Computed values

Task: estimate the r2SCAN+U result for cubic perovskite NiAgF3.
Answer: V/N 12 A^3/atom

Q: What does r2SCAN+U+rVV10 give for NaAgFeBr5 (C2/c)?
A: The V/N is 30 A^3/atom.

Task: estimate the r²SCAN result for orthorhombic CuPrGe2 (Cmcm).
Answer: V/N 20 A^3/atom

Q: What does r²SCAN give for orthorhombic Au5Pd6La (Immm)?
A: The V/N is 17 A^3/atom.

Q: What does r2SCAN+rVV10 give for orthorhombic MgRaAs2 (Fmm2)?
A: The V/N is 28 A^3/atom.

Task: estimate the r²SCAN result for rhombohedral Ag7Sb9O25 (R3m).
Answer: V/N 13 A^3/atom

Q: What does r²SCAN give for rhombohedral HfRaF6 (R-3m)?
A: The V/N is 16 A^3/atom.

Task: estimate the r²SCAN result for Lu5Ni19B6 (P6/mmm).
Answer: V/N 12 A^3/atom
Experimentally, Lu5Ni19B6 (P6/mmm) has a volume of 12.10 Å³/atom (diffraction).

Task: estimate the r2SCAN+rVV10 result for NpBr2Cl3 (Imm2).
Answer: V/N 39 A^3/atom

Q: What does r2SCAN+rVV10 give for La2ICl5 (Pm)?
A: The V/N is 28 A^3/atom.

Task: estimate the r²SCAN result for Ba2BeN2 (I4/mmm).
Answer: V/N 20 A^3/atom

Q: What does r2SCAN+U give for triclinic W4MgSr6O18 (P1)?
A: The V/N is 14 A^3/atom.